[hybrid DFT (HSE06)] Ba3Mg3In2Ga [P-62m]: theoretical band gap = 0.00 eV
[HISS] Sr₄CaO₅ [I4/m], (110) facet, 5.6 Å film: theoretical band gap = 3.60 eV
[DFT (r2SCAN)] MgHgGa₂Al₂S₆Se₂ [P1]: theoretical band gap = 2.25 eV
[DFT (r2SCAN)] TiTaMo₆ [P4/mmm]: theoretical band gap = 0.00 eV
[DFT (LDA)] ZrSe₃ (zirconium triselenide) [P2₁/m], two-dimensional crystal, 1 layer: theoretical band gap = 0.45 eV [experimental value: bulk ZrSe3 (ZrSe3 type, P21/m): optical gap 1.2 eV (optical absorption)]
[DFT (r2SCAN)] Fr₂MgS₂ [Ibam]: theoretical band gap = 2.77 eV
[DFT-PBEsol] KNa₇O₄ [Imm2]: theoretical band gap = 0.97 eV
[DFT (LDA)] BaIn2O4 [P21/m]: theoretical band gap = 2.13 eV [experimental value: BaIn2O4 (monoclinic, P21/c): band gap 2.8 eV (powder, diffuse reflectance)]
[TASK] KLi₂AsBr₆ [R-3], (11-20) facet, 13.4 Å film: theoretical band gap = 3.41 eV
[hybrid DFT (HSE06)] Ti₂Mo₃Si₃ [Ibam]: theoretical band gap = 0.00 eV
[hybrid DFT (HSE06)] CsRb₂MgBr₅ [Immm]: theoretical band gap = 4.93 eV
[hybrid DFT (HSE06)] Mg₃La₃Ir₂Au [P-62m], (10-10) facet, 6.5 Å film: theoretical band gap = 0.00 eV
[mBEEF] SrAuGa₂Sn [Imm2], (100) facet, 4.4 Å film: theoretical band gap = 0.00 eV
[DFT (r2SCAN)] Ca₂In [Pnma]: theoretical band gap = 0.00 eV
[hybrid DFT (HSE06)] K2MnF5 [P4/mmm] (remark: not the ground state): theoretical band gap = 2.93 eV
[DFT-PBEsol] Cr₄AlTe₈ [F-43m], (001) facet, 5.5 Å film: theoretical band gap = 0.00 eV
[vdW-DF2] orthorhombic CaZrO3 [Pnma], (001) surface, 5.6 Å film: theoretical band gap = 3.38 eV
[DFT (r2SCAN)] Ti2Se3 [R-3c], (11-20) surface, 12.5 Å film: theoretical band gap = 0.00 eV
[HISS] NaO₃Cl [P2₁3]: theoretical band gap = 8.59 eV
[hybrid DFT (HSE06)] Ta₄Nb₄Co [I4/mmm]: theoretical band gap = 0.00 eV
[hybrid DFT (HSE06)] Mg₃Y₃IrZn₂ [P-62m], (10-10) facet, 6.2 Å film: theoretical band gap = 0.00 eV
[HISS] SrAu2SiSe4 [I222], (100) surface, 16.4 Å film: theoretical band gap = 2.16 eV
[DFT (r2SCAN)] BaSiSe3 [C2/m], (001) surface, 21.3 Å film: theoretical band gap = 2.65 eV
[DFT-PBEsol] Ag₃VS₃Se [R3m]: theoretical band gap = 0.69 eV